First-principles data

Task: estimate the r²SCAN+rVV10 result for TaNb₂N₃ (space group Cm) (-2.4% equibiaxial strain in (001)).
Answer: computed E_gap 0.00 eV

Q: What does DFT (LDA) give for K₂TeCl₃I₃ (space group R3m)?
A: The computed E_gap is 1.66 eV.

Task: estimate the DFT (r2SCAN) result for ZrMoMn₂Ru₄ (space group R-3m).
Answer: computed E_gap 0.00 eV

Task: estimate the DFT-PBE result for WMo3Se4Te4 (space group Imm2).
Answer: computed E_gap 0.78 eV

Q: What does DFT-PBEsol give for PtIrGeSi (space group P4mm)?
A: The computed E_gap is 0.00 eV.

Q: What does r²SCAN+D4 give for In₂Al₃P₂As₃ (space group R3m) (under 2 GPa)?
A: The computed E_gap is 1.16 eV.

Q: What does rev-vdW-DF2 give for ordered W₀.₂₅Mo₀.₇₅S₂ (space group P-6m2)?
A: The computed E_gap is 0.85 eV.

Q: What does DFT (r2SCAN) give for silver aluminium sulfide (AgAlS₂) (space group P3m1)?
A: The computed E_gap is 2.34 eV.
In experiments on AgAlS2 (I-42d), the band gap is 3.13 eV (single crystal, room-temperature gap).

Q: What does GW (G0W0 from PBE) give for lithium aluminum selenide (LiAlSe₂) (space group R3m)?
A: The computed E_gap is 2.32 eV.
When LiAlSe2 (Pna21) is measured, the band gap is 3.6 eV (powder, optical band gap).

Task: estimate the DFT-PBE result for ordered MgS₀.₆Te₀.₄ (space group R3m).
Answer: computed E_gap 1.36 eV

Task: estimate the PW91 result for cubic Laves phase ZrW₂ (-3.6% equibiaxial strain in (001)).
Answer: computed E_gap 0.00 eV
When unstrained ZrW2 (Fd-3m) is measured, the band gap is 0 eV (a metal, no gap).

Q: What does AM05 give for beta-tridymite silicon dioxide?
A: The computed E_gap is 5.64 eV.
In the lab, SiO2 (amorphous) shows a band gap of 8.9 eV (approximate).

Q: What does r²SCAN0 give for In₃Al₂P₂Sb₃ (space group Imm2)?
A: The computed E_gap is 1.67 eV.

Task: estimate the GW (G0W0 from PBE) result for tetragonal BTO (+2.4% strain along the [110] axis, no transverse cell relaxation).
Answer: computed E_gap 3.22 eV
Experimentally, unstrained BaTiO3 (tetragonal, P4mm) has a band gap of 3.2 eV (approximate).

Q: What does DFT-PBEsol give for TaWTi₂N₄ (space group P3m1) (uniaxially strained by +1.6% along [0001])?
A: The computed E_gap is 0.00 eV.

Task: estimate the GW (G0W0 from LDA) result for Ga₂AlP₃ (space group P3m1) (-1% equibiaxial strain in (0001)).
Answer: computed E_gap 2.12 eV

Task: estimate the r²SCAN+rVV10 result for Pb2NbTiO6 (space group R3m).
Answer: computed E_gap 0.00 eV

Q: What does DFT-PBEsol give for Au₂Nb₃S₆Te (space group Amm2) (using the Ag₂Nb₃S₆Te cell parameters)?
A: The computed E_gap is 0.00 eV.

Task: estimate the GW (G0W0 from PBE) result for KTlCl2 (space group P-3m1).
Answer: computed E_gap 5.67 eV

Task: estimate the LDA (VWN) result for manganese(II) sulfide (MnS) (space group P6₃/mmc) (remark: not the ground state).
Answer: computed E_gap 0.00 eV

Task: estimate the HSE06@PBE result for Al₂TaNbN₄O₂ (space group P1) (-1% equibiaxial strain in (001)).
Answer: computed E_gap 4.33 eV

Q: What does PBE0@PBE give for Ca₂YTaF₁₂ (space group C222)?
A: The computed E_gap is 7.89 eV.

Q: What does DFT-PBE give for Ni₂HgSn (space group P6mm)?
A: The computed E_gap is 0.00 eV.

Task: estimate the DFT-PBE result for KMgAs (space group P4/nmm).
Answer: computed E_gap 1.30 eV

Q: What does GW (G0W0 from PBE) give for ordered Sc₀.₅Al₀.₅N (space group P-6m2)?
A: The computed E_gap is 3.00 eV.

Task: estimate the PBE+D3(BJ) result for In₂AlGaO₆ (space group R3).
Answer: computed E_gap 1.97 eV

Task: estimate the DFT-PBEsol result for MgPt (space group P2₁3).
Answer: computed E_gap 0.00 eV

Q: What does DFT (r2SCAN) give for PbSi3C2Ge2 (space group P3m1) (at 15 GPa)?
A: The computed E_gap is 0.00 eV.

Q: What does DFT (r2SCAN) give for Sb3NTe3 (space group P-62m)?
A: The computed E_gap is 0.00 eV.

Task: estimate the hybrid DFT (HSE06) result for Lu₂GaAlO₆ (space group R3).
Answer: computed E_gap 6.01 eV

Task: estimate the DFT-PBE result for PZO (PbZrO₃) (space group I4/m) (using the PbTiO₃ cell parameters).
Answer: computed E_gap 2.00 eV

Q: What does LAK give for LiScN₂I₂ (space group P2₁/c)?
A: The computed E_gap is 0.00 eV.